## trigonal LuFe2ScO6 [P3, #143]
DFT-r2SCAN results
E_form: -2.8 eV/atom

## Er4GaTe3 [Cmmm]
r2SCAN, from the optical spectrum results
plasma frequency ω_p of the free electrons: 3.41 eV

## β-MnNi
DFT-r2SCAN results
incompressibility: 152 GPa

## wolframite-type gallium orthotantalate
Boltzmann equation in r2SCAN results
wave-like tunneling fraction of the lattice thermal conductivity at 300 K from the Boltzmann transport equation with r2SCAN: 4.80 %
max/min LTC anisotropy at 300 K (DFT-r2SCAN + BTE): 1.68
lattice thermal conductivity along the least conductive direction at 300 K (r2SCAN): 6.99 W/m·K
r2SCAN Boltzmann-equation mean phonon linewidth relative to frequency at 300 K: 1.84 %
average lattice thermal conductivity at 300 K from the Boltzmann transport equation with r2SCAN: 9.59 W/m·K

## InSbSe [Pm]
DFT-r2SCAN results
volume: 35 Å³/atom

## HgSnAs2 [I-42d]
HSE06+D3 results
total magnetic moment per atom: 0.0 μB per atom

## CaMg8Pd4 [I4/mmm]
DFT-r2SCAN results
G: 29 GPa
Young modulus: 77 GPa

## orthorhombic Ca3Ga4O9 [Cmm2, #35]
DD-RSH-CAM with spin-orbit coupling results
calculated energy by which the lowest direct gap exceeds the band gap with the DD-RSH-CAM functional: 0.00 eV

## tetragonal hafnium(IV) oxide
DFT-r2SCAN results
E_form: -3.8 eV/atom
experiment: HfO2 (phase not stated): formation enthalpy -1113.7 kJ/mol, or -3.8476 eV/atom

## tetragonal silver indium disulfide(211)
DFT-r2SCAN results
surface formation energy: 0.6 J m⁻²

## hexagonal Sr4Cd3Si5(10-14) [P-6m2, #187]
DFT-r2SCAN results
surface formation energy: 0.8 J m⁻²

## wurtzite MgSe [P63mc]
DFT-r2SCAN results
electronic part of the relative permittivity at the r²SCAN level: 4.24
experiment: MgSe (rock-salt, Fm-3m): electronic permittivity 5.95

## orthorhombic BaPdGe2(150) [Cmcm, #63]
DFT-r2SCAN results
surface formation energy: 0.7 J m⁻²

## La2MnTiO6 [P21/c]
DFT-HSE06 results
remark: with a line 90% as strong at 204 cm⁻¹
HSE06 frequency of the most intense IR mode: 360 cm^-1

## Li2Mg3Si2 [P42mc]
r2SCANh results
volume: 18 Å³/atom

## orthorhombic Ba4Ti3O10(010) [Fmm2, #42]
DFT-r2SCAN results
surface formation energy: 0.4 J m⁻²

## rock-salt SrSe [Fm-3m]
r2SCAN+rVV10 results
total magnetic moment per atom: 0.0 μB per atom

## tetragonal TiSn4O10 [P42/mnm, #136]
DFT-HSE06 results
calculated smallest valence-to-conduction band separation at the same k-point: 3.73 eV
calculated band-gap energy (incl. SOC): 3.74 eV
mass density: 6.47 g/cm3
E_hull (compound itself excluded from the hull): 24 meV/atom

## TaNb [Pm-3m]
DFT-r2SCAN results
total magnetic moment per atom: 0.0 μB per atom

## orthorhombic K2ZnO2(211) [Ibam, #72]
DFT-r2SCAN results
surface formation energy: 0.5 J m⁻²

## beta-trisilicon tetranitride
DFT-HSE06 results
calculated smallest valence-to-conduction band separation at the same k-point: 6.00 eV
experiment: Si3N4 (Fd-3m): band gap 4.85 eV (powder, soft X-ray emission and absorption)

## tetragonal Ba3AlO5 [I4/mcm, #140]
DFT-r2SCAN results
total magnetic moment per atom: 0.1 μB per atom

## huntite-type lanthanum ferroborate
Boltzmann equation in r2SCAN+U results
remark: without scattering by spins
κ_lat anisotropy ratio (max/min) at 600 K from BTE calculations using r2SCAN with a Hubbard U correction: 1.15
lowest directional κ_L at 600 K (r2SCAN+U, phonon BTE): 2.09 W/m·K
average lattice thermal conductivity at 600 K (r2SCAN+U): 2.30 W/m·K

## Mg7Pd2Ga2 [C2/m], (001) surface
DFT-r2SCAN results
surface formation energy: 1.0 J m⁻²

## Gd6WO12 [R-3]
DFT-HSE06 results
calculated band gap: 4.4 eV

## BiScS3 [P21/m]
r2SCAN+D4 results
incompressibility: 35 GPa

## orthorhombic Cd2ZnSe2S(100) [Cmc21, #36]
r2SCAN+rVV10 results
surface formation energy: 0.5 J m⁻²

## Cu3SbTe4 [I-42m]
r2SCAN+rVV10 results
remark: without scattering by electrons; metallic, and in good metals electrons carry most of the heat; the lattice part leaves out scattering by electrons, so may be too high
lattice thermal conductivity κ_a at 300 K from r2SCAN BTE calculations: 6.31 W/m·K
phonon thermal conductivity along b at 300 K from r²SCAN Boltzmann transport calculations: 6.31 W/m·K
κ_ph ∥ c (300 K, BTE, r2SCAN): 4.99 W/m·K
lattice contribution to the thermal conductivity at 300 K (directional average, single isotope per element, r2SCAN + BTE): 5.95 W/m·K
lattice thermal conductivity along the most conductive direction at 300 K (BTE, r2SCAN): 6.31 W/m·K
experiment: Cu3SbTe4 (phase not stated): thermal conductivity 5 W/(m K) (300 K)

## rhombohedral ZnGaAsS [R3m, #160], temperature: 300
DFT-r2SCAN results
κ_ph ∥ c (300 K, BTE, r2SCAN): 19.87 W/m·K

## triclinic CdGe2O5 [P-1, #2]
TASK results
calculated band gap: 3.5 eV

## orthorhombic Y2Ga3 [Cmcm, #63]
DFT-r2SCAN results
current spin polarization (I_maj − I_min)/(I_maj + I_min): 8 %
minimum directional plasma frequency: 1.99 eV
maximum directional plasma frequency ω_p,max: 3.93 eV
ρλ figure of merit: 23.9 10⁻¹⁶ Ω m²
best-axis resistivity scaling figure of merit ρ_0 × λ: 15.0 10⁻¹⁶ Ω m²
ρ_0λ along the worst transport axis: 58.9 10⁻¹⁶ Ω m²

## HgSn2Bi2 [I4/mmm], (105) surface
r2SCAN+rVV10 results
surface formation energy: 0.3 J m⁻²